Computed values

GaAlP2 [P3m1], Se substituting for P (site 3 of 6), 4.17% Se; GGA-PBEsol; lattice constant a 3.863 Å; lattice constant c 18.98 Å; mean distance from the doped site to its 4 nearest neighbours 2.514 Å; change in volume per atom 0.800 %
BiIn₂SbTe₆ [No. 8]; PBE+D3(BJ); lattice constant a 7.463 Å; lattice constant b 4.306 Å; lattice constant c 19.68 Å
SiGe [No. 44], substitutional Sn on the Ge site, on 1 of 16 sublattice sites; GGA-PBE; lattice constant a 3.985 Å; lattice constant b 6.893 Å; lattice constant c 6.903 Å; mean distance from the doped site to its 4 nearest neighbours 2.596 Å; change in volume per atom 1.457 %
TiSn₃Se₈ [No. 164], substitutional Sb on the Sn site (site 2 of 2), on 1 of 9 sublattice sites; PBE+D3(BJ); lattice constant a 3.761 Å; lattice constant c 23.86 Å; mean distance from the doped site to its 6 nearest neighbours 2.750 Å; change in volume per atom 0.440 %
KBa₂Nb₃O₉ [No. 164]; GGA-PBEsol; lattice constant a 5.724 Å; lattice constant c 7.016 Å
W₂Mo₃ [No. 12]; GGA-PBEsol; lattice constant a 9.930 Å; lattice constant b 3.136 Å; lattice constant c 7.022 Å
WS₂ [No. 194], substitutional Te on the S site, on 1 of 16 sublattice sites; PBE+D3(BJ); lattice constant a 3.170 Å; lattice constant c 12.36 Å; mean distance from the doped site to its 3 nearest neighbours 2.703 Å; change in volume per atom 2.970 %
PdAu₂Ag₂Sb [No. 115], substitutional Cd on the Ag site (next to 4 Au and 4 Pd), 25% Cd substitution; LDA; lattice constant a 4.089 Å; lattice constant c 7.230 Å; mean distance from the doped site to its 8 nearest neighbours 2.809 Å; change in volume per atom 1.065 %
Mg₂Zn₃O₅ [No. 8], substitutional Fe on the Zn site (site 2 of 3), on 1 of 9 sublattice sites; GGA-PBE; lattice constant a 10.80 Å; lattice constant b 3.269 Å; lattice constant c 8.001 Å; mean distance from the doped site to its 4 nearest neighbours 1.995 Å; change in volume per atom 0.315 %
Sc₃Al₂N₅ [No. 166]; GGA-PBEsol; lattice constant a 3.060 Å; lattice constant c 37.15 Å
tetragonal PbTiO₃ [No. 99], substitutional Ta on the Ti site, 25% Ta substitution; GGA-PBE; lattice constant a 3.964 Å; lattice constant c 4.316 Å; mean distance from the doped site to its nearest neighbour 1.884 Å; change in volume per atom -3.473 %
Cu, film with its surfaces parallel to the (001) planes, ≈11-Å-thick layer; GGA-PBE; lattice constant a 2.569 Å; mean distance to the nearest neighbour 2.543 Å; height between the outermost atoms 9.000 Å
RuNi₂Al₃ [No. 10]; r²SCAN; lattice constant a 4.033 Å; lattice constant b 3.018 Å; lattice constant c 6.379 Å; density 6.749 g/cm³; mean distance to the nearest neighbour 2.482 Å; mean distance from Ni to its 14 nearest neighbours 2.678 Å
Sn2CGe [P3m1]; GGA-PBE; lattice constant a 3.941 Å; lattice constant c 6.717 Å
Ga2AlAsSb2 [C2], Si substituting for Sb (next to 4 Ga), 1 in 10; r²SCAN; lattice constant a 5.959 Å; lattice constant b 17.82 Å; lattice constant c 4.206 Å; mean distance from the doped site to its 4 nearest neighbours 2.403 Å; change in volume per atom -1.878 %
TiCu, film with its surfaces parallel to the (001) planes, ≈12-Å-thick layer; GGA-PBE; lattice constant a 3.125 Å; mean distance to the nearest neighbour 2.595 Å; height between the outermost atoms 9.968 Å
TaNbW₂ [No. 10], substitutional Zr on the Nb site, 25% Zr substitution; GGA-PBE; lattice constant a 2.814 Å; lattice constant b 4.587 Å; lattice constant c 5.397 Å; mean distance from the doped site to its 8 nearest neighbours 2.843 Å; change in volume per atom 1.141 %
ScV₂N₂Br [No. 187], substitutional Se on the Br site, on 1 of 4 sublattice sites; GGA-PBE; lattice constant a 3.123 Å; lattice constant c 9.343 Å; mean distance from the doped site to its 2 nearest neighbours 2.327 Å; change in volume per atom -0.372 %
YCuAs₂ [No. 129]; r²SCAN; lattice constant a 3.887 Å; lattice constant c 9.921 Å; density 6.698 g/cm³; mean distance to the nearest neighbour 2.670 Å; shortest distance between two atoms 2.491 Å; vs experimental value: a = 3.888, c = 9.881 Å (293 K, diffraction)
CoNiSi₂ [No. 25]; GGA-PBE; lattice constant a 2.907 Å; lattice constant b 3.320 Å; lattice constant c 4.747 Å; density 6.299 g/cm³; mean distance to the nearest neighbour 2.356 Å; shortest distance between two atoms 2.349 Å
InGaP₂ [No. 160], -1% biaxial epitaxial strain on (0001), i.e. {111} referred to the cubic parent cell; GGA-PBE; lattice constant a 4.012 Å; lattice constant c 40.05 Å
GeSi₁₁ [No. 156], substitutional In on the Ge site, on 1 of 4 sublattice sites; GGA-PBEsol; lattice constant a 3.849 Å; lattice constant c 19.17 Å; mean distance from the doped site to its 4 nearest neighbours 2.511 Å; change in volume per atom 0.817 %
Ta2Te [P4/nmm]; rev-vdW-DF2; lattice constant a 3.448 Å; lattice constant c 10.90 Å; density 12.54 g/cm³; mean distance to the nearest neighbour 2.883 Å; mean spacing of the layers 10.90 Å
rutile GeO₂ [No. 136], substitutional Si on the Ge site, on 1 of 8 sublattice sites; GGA-PBEsol; lattice constant a 4.398 Å; lattice constant c 2.861 Å; mean distance from the doped site to its 6 nearest neighbours 1.814 Å; change in volume per atom -2.148 %
HfNbC2 [Pmmm], Ti substituting for Hf, under +0.8% of biaxial strain in the (100) plane ({110} on the underlying cubic axes), 1 in 8; GGA-PBE; lattice constant a 3.194 Å; lattice constant b 3.253 Å; lattice constant c 4.589 Å; mean distance from the doped site to its 6 nearest neighbours 2.248 Å; change in volume per atom -0.569 %
Cd₂HgS₂Te [No. 156], substitutional Cl on the S site (next to 3 Cd and 1 Hg), on 1 of 8 sublattice sites; r²SCAN; lattice constant a 4.362 Å; lattice constant c 10.78 Å; mean distance from the doped site to its 4 nearest neighbours 2.961 Å; change in volume per atom 3.270 %
Ge₂BiSbTe₅ [No. 160], substitutional As on the Te site (site 5 of 5), 20% As substitution; r²SCAN+rVV10; lattice constant a 4.133 Å; lattice constant c 53.70 Å; mean distance from the doped site to its 3 nearest neighbours 2.592 Å; change in volume per atom -5.446 %
GeSb2Te4 [R-3m], Au substituting for Ge, 1 in 4; GGA-PBEsol; lattice constant a 4.233 Å; lattice constant c 38.70 Å; mean distance from the doped site to its 6 nearest neighbours 2.856 Å; change in volume per atom -0.976 %
Y₆ScAlN₈ [No. 12], substitutional C on the N site (site 3 of 4), 6.25% C substitution; GGA-PBEsol; lattice constant a 21.87 Å; lattice constant b 3.339 Å; lattice constant c 5.893 Å; mean distance from the doped site to its 6 nearest neighbours 2.394 Å; change in volume per atom 1.244 %
Pt3TeS3Se2 [Cm]; rev-vdW-DF2; lattice constant a 11.74 Å; lattice constant b 3.742 Å; lattice constant c 8.127 Å
RbO3Cl [R3m]; GGA-PBE; lattice constant a 6.065 Å; density 2.865 g/cm³; mean distance to the nearest neighbour 1.820 Å; mean distance from Rb to its 9 nearest neighbours 3.132 Å; vs experimental value: a = 6.09, c = 8.13 Å (G0_7 type), density 3.19 g/cm³ (hexagonal)
TiTaC [No. 74], substitutional vanadium on the Ti site, on 1 of 8 sublattice sites; GGA-PBEsol; lattice constant a 6.232 Å; lattice constant b 6.272 Å; lattice constant c 7.998 Å; mean distance from the doped site to its 3 nearest neighbours 2.050 Å; change in volume per atom -1.273 %